DFT results

Calculations on Mn2GeSn [P4/mmm] with DFT-LDA (remark: not the ground state; doubtful: it relaxed to a cell whose proportions differ from the given one's by over 8%) yield a bulk elastic modulus of 157 GPa.
With r2SCAN meta-GGA, we obtain for Hg4ZnSeTe4 [Cm, no. 8] (same cell size and shape as Cd4ZnSeTe4) a bulk elastic modulus of 45 GPa.
With DFT (PBEsol), we obtain for Ca3Hg3As2Sb [P-62m, no. 189] (remark: doubtful: the cell is unstable against strain in DFT) a bulk elastic modulus of 51 GPa.
With vdW-DF-C09, we obtain for HgSbP [R3m] a bulk elastic modulus of 49 GPa.
With DFT (PBEsol), we obtain for Ru3PtNiAl5 [P4mm] a bulk elastic modulus of 205 GPa.
With PET-OMat-S (machine-learned potential), we obtain for Sr2BiI [P4/mmm, no. 123] a bulk elastic modulus of 25 GPa.
Calculations on Co2NiAg3 [P3m1, no. 156] with EAM (force field) yield a bulk elastic modulus of 134 GPa.
With DFT (PBEsol), we obtain for Ga2Al2NSb3 [C2, no. 5] a bulk elastic modulus of 70 GPa.
With r2SCAN meta-GGA, we obtain for Fe14AlPb [Cmmm, no. 65] a bulk elastic modulus of 149 GPa.
Calculations on double perovskite barium manganese tungstate with r2SCAN meta-GGA (remark: not the ground state) yield a bulk elastic modulus of 137 GPa.
With PET-OMat-S (machine-learned potential), we obtain for Fe2Mn3Pt2Ni [Amm2, no. 38] (remark: doubtful: it relaxed to a cell whose proportions differ from the given one's by over 8%) a bulk elastic modulus of 112 GPa.
With SevenNet-l3i5 (machine-learned potential), we obtain for ZrMoNi2Ge4 [P4mm, no. 99] (remark: doubtful: it relaxed to a cell whose proportions differ from the given one's by over 8%) a bulk elastic modulus of 138 GPa.
Calculations on MgCd2Sn2Se5 [R-3m, no. 166] with SevenNet-l3i5 (machine-learned potential) yield a bulk elastic modulus of 57 GPa.
With PET-MAD-S 1.6 (machine-learned potential), we obtain for Y6N5F [C2/m, no. 12] a bulk elastic modulus of 138 GPa.
With DFT (PBEsol), we obtain for Re5In [Cmmm, no. 65] a bulk elastic modulus of 298 GPa.
With r2SCAN meta-GGA, we obtain for W2AlC [P6_3/mmc, no. 194] a bulk elastic modulus of 219 GPa.
Calculations on C10H4F2O2Se [Pnma, no. 62] with r2SCAN+D3(BJ) yield a bulk elastic modulus of 12 GPa.
With PET-OMat-S (machine-learned potential), we obtain for Pt3PdNi4 [Pmm2, no. 25] a bulk elastic modulus of 206 GPa.
With MACE-MPA-0 (machine-learned potential), we obtain for Fe4Ga3Si [Im-3m, no. 229] a bulk elastic modulus of 162 GPa.
Calculations on VCu3 [P6_3/mmc, no. 194] with MACE-MPA-0 (machine-learned potential) (remark: not the ground state) yield a bulk elastic modulus of 131 GPa.
With DFT (PBEsol), we obtain for Ru8Ni [I4/mmm, no. 139] a bulk elastic modulus of 326 GPa.
In experiments on KH (Fm-3m), the bulk modulus is 15.6 GPa (powder, high-pressure X-ray diffraction). With AM05, we obtain for B1 potassium hydride a bulk elastic modulus of 13 GPa.
Calculations on Zn3Hg2S4Se [I-4m2, no. 119] with PET-OMat-S (machine-learned potential) yield a bulk elastic modulus of 58 GPa.
Calculations on Pd4Ag2MgZn [P4/mmm, no. 123] with r2SCAN meta-GGA yield a bulk elastic modulus of 134 GPa.
With PET-OMat-S (machine-learned potential), we obtain for Hf3B2 [P4/mbm, no. 127] a bulk elastic modulus of 155 GPa.
With DFT-LDA, we obtain for thallium(I) astatide (TlAt) [Fm-3m, no. 225] a bulk elastic modulus of 22 GPa.
With r2SCAN meta-GGA, we obtain for Cd3PbTe4 [P-43m, no. 215] a bulk elastic modulus of 36 GPa.
With SevenNet-l3i5 (machine-learned potential), we obtain for SrCa2PbTe4 [P2/m, no. 10] a bulk elastic modulus of 33 GPa.
With vdW-DF-cx, we obtain for SiGeO4 [I-4] a bulk elastic modulus of 37 GPa.
With SevenNet-0 (machine-learned potential), we obtain for V2InN [P6_3/mmc, no. 194] a bulk elastic modulus of 114 GPa.
Calculations on Co2AlGa2 [P-3m1, no. 164] (same cell size and shape as Co2AlSi2) with DFT (PBEsol) yield a bulk elastic modulus of 232 GPa.
With DFT (PBEsol), we obtain for iron trihydride (FeH3) [Pm-3m, no. 221] a bulk elastic modulus of 230 GPa.